First-principles data

| formula | symmetry | system | expt. | method | remark | highest zone-center phonon [cm⁻¹] |
|---|---|---|---|---|---|---|
| Pt2YGe2 | P4/nmm, no. 129 | 9 GPa | - | r²SCAN | without LO-TO splitting | 287 |
| CS2 | Pnma, no. 62 | 0.5 GPa | CS2 (Cmce) at ambient pressure: highest zone-centre phonon 1530 cm⁻¹ (ATR infrared) | PBEsol+D3(BJ) | without LO-TO splitting | 1534 |
| SnAuSc | Pnma, no. 62 | - | - | PET-MAD-S 1.6 (machine-learned potential) | without LO-TO splitting | 208 |
| Cd8IrCu3 | Pm-3m, no. 221 | - | - | BEEF-vdW | without LO-TO splitting | 152 |
| YRu2Zn3 | P6/mmm | - | - | GGA-PBEsol | without LO-TO splitting | 284 |
| ZnHg3Se2Te2 | R3m, no. 160 | - | - | PET-OMat-S (machine-learned potential) | without LO-TO splitting | 171 |
| TiHf2Cu6As6 | P-31m, no. 162 | - | - | PET-MAD-S 1.6 (machine-learned potential) | without LO-TO splitting | 254 |
| VNb2TaN4 | Pmm2, no. 25 | 9 GPa | - | PET-MAD-S 1.6 (machine-learned potential) | without LO-TO splitting | 715 |
| Cu3RhSc4 | P4/mmm, no. 123 | - | - | GGA-PBEsol | without LO-TO splitting | 268 |
| orthorhombic PbCl2 | - | under +1.5% shear between [010] and [100] | - | GGA-PBEsol | without LO-TO splitting | 220 |
| TaNbWMo | F-43m | - | - | HISS | without LO-TO splitting | 249 |
| In12Ni3CuNb8 | R-3m, no. 166 | - | - | PET-OMat-S (machine-learned potential) | without LO-TO splitting | 301 |
| PbZrBaO5 | C2/c, no. 15 | - | - | MACE-MPA-0 (machine-learned potential) | without LO-TO splitting | 697 |
| SrPdCl6 | R-3 | - | - | SevenNet-l3i5 (machine-learned potential) | without LO-TO splitting | 281 |
| Co3ZrV2 | P4/mmm, no. 123 | - | - | r²SCAN | doubtful; without LO-TO splitting | 293 |
| TaPtF6 | Fm-3m, no. 225 | - | - | MACE-MPA-0 (machine-learned potential) | without LO-TO splitting | 673 |
| Hf3Ba4Te10 | I4/mmm, no. 139 | - | - | PET-MAD-S 1.6 (machine-learned potential) | without LO-TO splitting | 176 |
| InCoSb | F-43m | - | - | GGA-PBEsol | without LO-TO splitting | 182 |
| Ta2NbN3 | P-6 | - | - | PET-OMat-S (machine-learned potential) | without LO-TO splitting | 651 |
| C4H11NO2 | P2_1/c, no. 14 | 3 GPa | - | CHGNet 0.3.0+D3(BJ) (machine-learned potential) | without LO-TO splitting | 3392 |
| Mn2CoMgB | P4/mmm, no. 123 | - | - | GGA-PBEsol | without LO-TO splitting | 723 |
| In3Ti5 | Cmmm, no. 65 | - | - | GGA-PBEsol | without LO-TO splitting | 265 |
| AgPd2Mg | P4/mmm, no. 123 | - | - | optB88-vdW | without LO-TO splitting | 241 |
| A15 V3Sn | Pm-3n | - | - | r²SCAN | without LO-TO splitting | 262 |